Simulation summary

Formula; Space group; observed; Method; Result
Ba2RuPtP; P4/nmm; -; r2SCAN+rVV10; "average QTAIM charge of Ba 1.19 e; average QTAIM charge of Ru -0.16 e; average QTAIM charge of Pt -1.47 e; average QTAIM charge of P -0.75 e"
SrZnAl2; Cmcm; -; DFT (r2SCAN); "Vzz at the Sr nucleus 4.47 ×10²¹ V/m²; electric field gradient asymmetry η at the strontium nucleus 0.71; magnitude of CQ(Sr) 33.0 MHz; maximum strontium nuclear quadrupole resonance (NQR) frequency 5.27 MHz; Vzz at the Zn nucleus -2.25 ×10²¹ V/m²; electric field gradient asymmetry η at the zinc nucleus 0.61"
Cs3TeSe; P-6; -; r2SCAN+rVV10; "shear modulus of elasticity 6.2 GPa; elastic modulus 16.2 GPa; Poisson's ratio ν 0.31; ρ 4.29 g/cm3; bulk modulus −V(∂P/∂V) 14.4 GPa; universal anisotropic index 0.41"
CaNi2Al; P6_3/mmc; -; DFT (r2SCAN); "avg. Bader vol. (Ca) 14.9 Å3; avg. Bader vol. (Ni) 22.8 Å3; avg. Bader vol. (Al) 11.4 Å3"
Cs3KMg2I8; P-3m1; -; r2SCAN+rVV10; "Cs 5p orbital occupancy per atom 6.0; barycentre of the filled part of the Cs 5p band referenced to the valence band edge Ev -7.37 eV; K 3p orbital occupancy per atom 6.0; barycentre of the filled part of the K 3p band referenced to the valence band edge Ev -12.69 eV; I 5p orbital occupancy per atom 5.7; barycentre of the filled part of the I 5p band referenced to the valence band edge Ev -0.90 eV"
RbBeF3; P212121; -; DFT (r2SCAN); "magnitude of CQ(Be) 0.481 MHz; maximum beryllium nuclear quadrupole resonance (NQR) frequency 0.260 MHz"
NaTlUSe3; P21/m; -; r2SCAN+rVV10; atomic volume 28.0 Å³/atom
Ta2AlC; R3m; -; DFT (r2SCAN); average imaginary part of the interband relative permittivity (800–2500 nm) 18
RaCe2VO5; Immm; -; r2SCAN+U; atomic volume 15.6 Å³/atom
AgGa2Br8; C2/m; -; r2SCAN+rVV10; "DOS effective mass md* of the conduction band 13 m₀; 300 K effective density of conduction-band states NC 1.2e+21 cm^-3; energy separation to the next conduction band of the same spin 2.88 eV; effective mass (holes) 18 m₀; effective hole mass for density of states calculations 12 m₀; NV (300 K) 9.8e+20 cm^-3"
antiperovskite Dy3InN; -; volume = 21.92 Å³/atom (diffraction); DFT (r2SCAN); atomic volume 22.0 Å³/atom
MnIr3; I4/mmm; -; DFT (r2SCAN); calculated band gap in the presence of spin-orbit coupling 0.00 eV